We ran DFT-LDA on InAlN2 (I-42d) and found that its lattice parameter a is 4.654 Å, its unit-cell parameter c is 9.134 Å, its density ρ is 5.700 g/cm^3, its mean nearest-neighbor separation is 1.949 Å and its closest atom–atom distance is 1.888 Å.

When a zinc dopant on a cadmium site (Zn_Cd) in Cs4CdAsP (R3m) (substituted fraction x = 1/4) is calculated with DFT (PBEsol), the lattice parameter a is 6.165 Å, the unit-cell parameter c is 28.13 Å, the average distance from the dopant site to its 2 nearest neighbors is 2.255 Å and the ΔV_atom/V_atom is -1.263 %.

When I substituting for Se in InGaSSe (R3m) (1 in 7) is calculated with PBE+D3(BJ), the lattice parameter a is 3.858 Å, the unit-cell parameter c is 24.05 Å, the average distance from the dopant site to its 3 nearest neighbors is 2.825 Å and the ΔV_atom/V_atom is 2.254 %.

When LaRu2P2 (I4/mmm) is calculated with DFT (PBEsol), the lattice parameter a is 4.014 Å, the unit-cell parameter c is 10.58 Å, the density ρ is 7.846 g/cm^3, the mean nearest-neighbor separation is 2.494 Å and the closest atom–atom distance is 2.317 Å. As measured, it has a = 4.025, c = 10.662 Å (ThCr2Si2-type tetragonal, powder X-ray diffraction).

We ran r2SCAN meta-GGA on a nitrogen dopant on an oxygen site (N_O) (site 4 of 4) in ordered Mg0.25Zn0.75O (P3m1) (substituted fraction x = 1/16) and found that its lattice parameter a is 3.235 Å, its unit-cell parameter c is 10.44 Å, its average distance from the dopant site to its 4 nearest neighbors is 1.968 Å and its ΔV_atom/V_atom is 0.192 %.

When TaNbAl6 (P4/mmm) is calculated with DFT (PBE), the lattice parameter a is 3.854 Å and the unit-cell parameter c is 8.600 Å.

When ZrTi2N3 (P-3m1) is calculated with r2SCAN meta-GGA, the lattice parameter a is 3.087 Å and the unit-cell parameter c is 7.547 Å.

We ran DFT (PBE) on a nitrogen dopant on an oxygen site (N_O) (site 2 of 10) in MgGe2O5 (Pc) (substituted fraction x = 1/20) and found that its lattice parameter a is 6.175 Å, its b-axis length is 8.276 Å, its unit-cell parameter c is 9.978 Å, its average distance from the dopant site to its 3 nearest neighbors is 1.931 Å and its ΔV_atom/V_atom is 0.179 %.

When TiWAl4 (Amm2) is calculated with DFT (PBE), the lattice parameter a is 4.049 Å, the b-axis length is 3.853 Å, the unit-cell parameter c is 11.96 Å, the density ρ is 6.046 g/cm^3, the mean nearest-neighbor separation is 2.689 Å and the closest atom–atom distance is 2.673 Å.

We ran r2SCAN+D3(BJ) on a phosphorus dopant on a sulfur site (P_S) (site 4 of 4) in Mo3NbS8 (P-6m2) (4.17% P-doped) and found that its lattice parameter a is 3.218 Å, its unit-cell parameter c is 24.29 Å, its average distance from the dopant site to its 3 nearest neighbors is 2.413 Å and its ΔV_atom/V_atom is -0.481 %.

When Ru3Co2NiAl6 (P-3m1) is calculated with DFT (PBEsol), the lattice parameter a is 4.113 Å, the unit-cell parameter c is 10.07 Å, the density ρ is 7.219 g/cm^3, the mean nearest-neighbor separation is 2.495 Å and the closest atom–atom distance is 2.476 Å.

When substitutional antimony (Sb_Si) (site 2 of 2) in R8 elemental silicon (R-3) (substituted fraction x = 1/32) is calculated with r2SCAN meta-GGA, the lattice parameter a is 9.508 Å, the unit-cell parameter c is 5.678 Å, the average distance from the dopant site to its 4 nearest neighbors is 2.627 Å and the ΔV_atom/V_atom is 2.033 %.